GaAs, doped with 10^16.1 cm⁻³ Be, grown at 750 °C with anion share 0.2 and 10^−1 bar of hydrogen, annealed at 400 °C | VASP (PBEsol) | log₁₀ of the valence-band hole concentration in cm⁻³: 16.57 | acceptor energy level: 0.0202 eV | μ − μ_sat: -1.25 eV
CaIrSi3(101) surface [I4mm] | DFT-r2SCAN | specific surface energy: 1.21 J m-2
Ta3S2 [Aem2] | DFT-r2SCAN | cell volume per atom: 18.3 Å3/atom [observed: volume = 18.05 Å³/atom (diffraction)]
Li2Be3SiN4 [P-3m1] | DFT-r2SCAN | cell volume per atom: 7.8 Å3/atom
B impurity in strained Si(001) under As (ε = +3%, Δμ_As = −0.035 eV) | DFT-r2SCAN | surface energy σ: 0.563 J m-2 | critical Δμ for surface clearing: -0.896 eV | mean surface stress τ: 2.00 N/m | distance from a phase boundary: 0.80 eV | energy change on segregation: 0.119 eV
LaF3 [P63/mmc] | DFT-r2SCAN | calculated direct band gap: 6.84 eV [observed: LaF3 (P-3c1): band gap = 9.7 eV]
threefold F beside Si in HfO2 at Δμ(O) = −3 eV | VASP (HSE06 single points, Freysoldt) (remark: Fermi level 2 eV below the conduction edge) | formation energy: 1.97 eV
KNa2AlH6 [R3], element: Na, temperature: 600, vacancies: 2 | PET-MAD corrected by r2SCAN, by classical dynamics (remark: an upper limit) | log10 of the Na tracer diffusion coefficient (or its upper bound) at 600 K with 2% Na vacancies, from MD with a DFT-corrected potential: -6.76 cm²/s | base-10 logarithm of the partial ionic conductivity of sodium at 600 K with 2% of Na sites unoccupied (value or upper bound): -1.84 log₁₀ of S/cm
TlAg2AuTe2 [C2/m] | r2SCAN+rVV10 | theoretical density: 9.38 g cm⁻³ | decomposition energy ΔE_d (compound minus competing phases): 32 meV per atom | E_coh: 3.05 eV/atom
Si in Al36Ga10B2N48 at +1% strain | HSE (32% exact exchange) | energy referenced to the fully relaxed bulk binaries: 75 meV per cation
AgTi2NbS6(11-20) surface [R-3] | r2SCAN+rVV10 | work function Φ: 5.42 eV
Li2OsO5 [R32] | DFT-r2SCAN | theoretical density: 4.18 g cm⁻³ | decomposition energy ΔE_d (compound minus competing phases): 51 meV per atom | E_coh: 4.63 eV/atom
SrCaZnF6 [Cmc21], ion: Mn2+ | a hybrid's calculation of manganese's light (HSE06 ΔSCF on r2SCAN+U's structure, scaled to measurement) | Mn²⁺ emission energy: 2.27 eV
LiZnPS4 [I-4] | r2SCAN+rVV10 | cell volume per atom: 20.9 Å3/atom [observed: volume = 20.96 Å³/atom (diffraction)]
CaBiO2Cl [P21/m] | DFT-HSE06 | calculated electronic band gap: 4.60 eV
Hf2IBr6 [P-1] | vdW-DF-cx | cell volume per atom: 32.1 Å3/atom